Simulation summary

| Compound | Space group | Case | experiment | Method | Remark | Result |
|---|---|---|---|---|---|---|
| HfGe2SiO8 | C2 | - | - | MACE-MPA-0 (machine-learned potential) | without LO-TO splitting | maximum zone-center phonon frequency (no LO-TO splitting) 981 1/cm |
| Cs2TiF6 | P-3m1 | +0.75% biaxial strain in the (0001) plane | - | PBEsol | - | lowest optical phonon frequency at Γ (imaginary shown as negative) 50.03 1/cm; mean electronic dielectric constant ε_∞ 2.471; mean long-wavelength refractive index 1.572; double refraction (n_e − n_o) -0.034 |
| LiNbO3 | R3 | R3 order with 71% unlike pairs | LiNbO3 (trigonal, R3c): band gap 4.0 eV | PBEsol | - | calculated bandgap energy 2.7 eV |
| Hf3GeO8 | Cmmm | - | - | PBE | - | volume 11 Å3/atom |
| spinel Cr2HgS4 | - | -3% uniaxial strain along [001], other dimensions held | unstrained Cr2HgS4 (Fd-3m): ordered moment 2.71 μB (for Cr, 4.2 K) | PBEsol | - | density of states within about 0.4 eV of the Fermi energy 0.104 states/eV per atom; electron spin polarization in an energy window around E_F 34.26 %; largest local spin magnetic moment μ_spin 2.613 Bohr magnetons; ΔE vs. the undeformed cell 6.486 meV per atom; uniaxial normal stress (compression negative) -3.692 GPa |
| hexagonal SnPt | - | - | volume 19.81 Å³/atom (diffraction) | revTPSS | - | volume 20 Å3/atom |
| ordered In0.5Ga0.5P | P3m1 | - | In0.5Ga0.5P (alloy, F-43m): band gap 1.85 eV (direct) | revTPSS | - | calculated minimum direct energy gap 0.713 eV |
| CdI2-type MgBr2 | P-3m1 | - | - | PBE+D4 | - | volume 27 Å3/atom |
| Nb2TaCN2 | C2/m | at 8 GPa | - | PBEsol | - | volume 11 Å3/atom |
| RuSi2 | Fm-3m | - | - | AM05+SOC | - | density of states within about 0.2 eV of the Fermi energy 0.724 states/eV per atom; average electron speed at the Fermi level 5.701 10⁵ m/s |
| SrN2 | I4/mmm | - | - | PBE | - | lowest optical phonon frequency at Γ (imaginary shown as negative) 223.7 1/cm |
| pyrochlore TaAgO3 | - | +2.4% biaxial strain in the (110) plane | - | HSE06 | - | calculated bandgap energy 2.4 eV |